{"compound": "tetragonal CuBiSeO", "space_group": "P4/nmm", "method": "PBEsol", "lowest optical phonon at the zone centre (negative if imaginary) [cm⁻¹]": 52.45, "mean lattice thermal conductivity at 300 K [W/(m K)]": 1.662, "lattice thermal conductivity across the c axis at 300 K [W/(m K)]": 2.082, "lattice thermal conductivity along the c axis at 300 K [W/(m K)]": 0.823, "mean lattice thermal conductivity at 300 K with a single isotope of each element [W/(m K)]": 1.664, "expt.": "thermal conductivity = 0.9 W/(m K) (298 K, total, undoped), thermal conductivity = 1 W/(m K) (polycrystal, 298 K), thermal conductivity = 0.9 W/(m K) (298 K, undoped, total)"}
{"compound": "tetragonal Al2InBN4", "space_group": "P-42m", "system": "at a pressure of 7.5 GPa", "method": "r2SCAN", "lowest optical phonon at the zone centre (negative if imaginary) [cm⁻¹]": 216.7, "mean lattice thermal conductivity at 300 K [W/(m K)]": 58.03, "lattice thermal conductivity across the c axis at 300 K [W/(m K)]": 61.27, "lattice thermal conductivity along the c axis at 300 K [W/(m K)]": 51.54, "mean lattice thermal conductivity at 300 K with a single isotope of each element [W/(m K)]": 58.62}
{"compound": "cubic NbV", "space_group": "Fd-3m", "system": "in the unit cell of TaNb", "method": "r2SCAN", "remark": "doubtful", "lowest optical phonon at the zone centre (negative if imaginary) [cm⁻¹]": 141.3}
{"compound": "orthorhombic Sn2PtCdO6", "space_group": "Cmmm", "system": "under uniaxial strain of +1.5% in the [001] direction", "method": "PBEsol", "lowest optical phonon at the zone centre (negative if imaginary) [cm⁻¹]": 61.46}
{"compound": "tetragonal GaCd2LiTe4", "space_group": "I-42m", "method": "HSE06", "lowest optical phonon at the zone centre (negative if imaginary) [cm⁻¹]": 45.49}
{"compound": "tetragonal NaLaOS", "space_group": "P4/nmm", "method": "SevenNet-l3i5 (machine-learned potential)", "lowest optical phonon at the zone centre (negative if imaginary) [cm⁻¹]": 58.97}
{"compound": "Ba2CaSb2", "space_group": "P-3m1", "method": "PBEsol", "lowest optical phonon at the zone centre (negative if imaginary) [cm⁻¹]": 56.16}
{"compound": "3R-NbSe2", "space_group": "R3m", "system": "-1.5% uniaxial strain along [11-20]", "method": "r2SCAN+D3(BJ)", "lowest optical phonon at the zone centre (negative if imaginary) [cm⁻¹]": 134.8}
{"compound": "monoclinic AlInBP3", "space_group": "Cm", "method": "PBEsol+D3", "lowest optical phonon at the zone centre (negative if imaginary) [cm⁻¹]": 83.65}
{"compound": "trigonal NiPtSi", "space_group": "P3m1", "method": "PBEsol", "lowest optical phonon at the zone centre (negative if imaginary) [cm⁻¹]": 97.14, "resistivity from phonons at 300 K (in the basal plane) [μΩ cm]": 10.84, "resistivity from phonons at 300 K (along c) [μΩ cm]": 12.33, "electron-phonon coupling constant λ": 0.252, "electrons' mean free path at 300 K [nm]": 11.11, "expt.": "NiPtSi (P-62m): resistivity = 273 μΩ cm (polycrystal, 300 K, four-probe)"}
{"compound": "monoclinic Sn5GeSi4C2", "space_group": "Cm", "system": "biaxial ε_∥ = -2%, (001) plane", "method": "PBEsol", "lowest optical phonon at the zone centre (negative if imaginary) [cm⁻¹]": 49.53}
{"compound": "orthorhombic CoB", "space_group": "Cmcm", "system": "+3.38% [010]/[100] shear strain", "method": "HSE06", "lowest optical phonon at the zone centre (negative if imaginary) [cm⁻¹]": 163.1}
{"compound": "CuSn", "space_group": "P6/mmm", "method": "PBEsol", "lowest optical phonon at the zone centre (negative if imaginary) [cm⁻¹]": 27.54}
{"compound": "antiperovskite Ca3SnO", "space_group": "Pm-3m", "system": "+1.5% biaxial strain in the (111) plane", "method": "rev-vdW-DF2", "lowest optical phonon at the zone centre (negative if imaginary) [cm⁻¹]": 103.8}
{"compound": "tetragonal Sn4YSr", "space_group": "I-4m2", "method": "SevenNet-0 (machine-learned potential)", "remark": "doubtful: it relaxed to a cell whose proportions differ from the given one's by over 8%", "lowest optical phonon at the zone centre (negative if imaginary) [cm⁻¹]": -37.19}
{"compound": "orthorhombic Li4Rb2PSb", "space_group": "Pmm2", "system": "in the unit cell of Cs2Li4PSb", "method": "HSE06", "lowest optical phonon at the zone centre (negative if imaginary) [cm⁻¹]": 31.03}
{"compound": "tetragonal AgPdZr4", "space_group": "I422", "method": "HSE06", "lowest optical phonon at the zone centre (negative if imaginary) [cm⁻¹]": 100.1}
{"compound": "tetragonal AuIrHf4", "space_group": "P4/mmm", "system": "under uniaxial strain of +3% in the [001] direction, other dimensions fixed", "method": "r2SCAN", "lowest optical phonon at the zone centre (negative if imaginary) [cm⁻¹]": 59.78}
{"compound": "orthorhombic SiCN2", "space_group": "Pmn2_1", "system": "biaxial ε_∥ = +1%, (001) plane", "method": "r2SCAN", "lowest optical phonon at the zone centre (negative if imaginary) [cm⁻¹]": 135.8, "mean electronic relative permittivity": 5.135, "long-wavelength refractive index (mean over directions)": 2.266}
{"compound": "ScGeSb", "space_group": "P4/nmm", "method": "PET-OMat-S (machine-learned potential)", "lowest optical phonon at the zone centre (negative if imaginary) [cm⁻¹]": 67.27}
{"compound": "orthorhombic Al2InNAs2", "space_group": "Imm2", "system": "-2.25% equibiaxial strain in (100), other strain components zero", "method": "PBEsol", "lowest optical phonon at the zone centre (negative if imaginary) [cm⁻¹]": 87.00}
{"compound": "Al5As4Sb", "space_group": "Imm2", "method": "r2SCAN", "lowest optical phonon at the zone centre (negative if imaginary) [cm⁻¹]": 67.87, "mean lattice thermal conductivity at 300 K [W/(m K)]": 46.60, "mean lattice thermal conductivity at 300 K with a single isotope of each element [W/(m K)]": 47.19}
{"compound": "rhombohedral HfCdN2", "space_group": "R-3m", "system": "biaxial ε_∥ = +0.8%, (0001) plane", "method": "r2SCAN", "lowest optical phonon at the zone centre (negative if imaginary) [cm⁻¹]": 65.47, "mean electronic relative permittivity": 8.514, "long-wavelength refractive index (mean over directions)": 2.918, "birefringence (extraordinary less ordinary index)": -0.207}
{"compound": "Au3In", "space_group": "I4/mmm", "method": "MACE-MPA-0 (machine-learned potential)", "lowest optical phonon at the zone centre (negative if imaginary) [cm⁻¹]": 36.27}
{"compound": "ZrNiCuAl", "space_group": "P-6m2", "method": "EAM (force field)", "lowest optical phonon at the zone centre (negative if imaginary) [cm⁻¹]": 88.94}
{"compound": "monoclinic NbScO4", "space_group": "C2/m", "method": "PBEsol", "lowest optical phonon at the zone centre (negative if imaginary) [cm⁻¹]": 82.23}
{"compound": "La3AuGa2", "space_group": "P4/mmm", "system": "-2.25% biaxial strain in the (001) plane", "method": "HSE06", "lowest optical phonon at the zone centre (negative if imaginary) [cm⁻¹]": 48.42}
{"compound": "tetragonal Ga6HfY", "space_group": "P4/mmm", "method": "PBEsol", "lowest optical phonon at the zone centre (negative if imaginary) [cm⁻¹]": 86.44, "resistivity from phonons at 300 K (in the basal plane) [μΩ cm]": 14.43, "resistivity from phonons at 300 K (along c) [μΩ cm]": 13.64, "electron-phonon coupling constant λ": 0.396, "electrons' mean free path at 300 K [nm]": 10.57}
{"compound": "Al4NPAs2", "space_group": "P-42m", "method": "PBEsol", "lowest optical phonon at the zone centre (negative if imaginary) [cm⁻¹]": 101.3}
{"compound": "cubic ZnSc2Mg", "space_group": "Fm-3m", "method": "HSE06", "lowest optical phonon at the zone centre (negative if imaginary) [cm⁻¹]": 132.7}
{"compound": "tetragonal ZnAgCaSi2", "space_group": "I-4m2", "system": "+3% equibiaxial strain in (001), other strain components zero", "method": "LDA", "lowest optical phonon at the zone centre (negative if imaginary) [cm⁻¹]": 60.46}
{"compound": "hexagonal CdSnSe2", "space_group": "P6_3mc", "method": "rVV10", "lowest optical phonon at the zone centre (negative if imaginary) [cm⁻¹]": 17.45}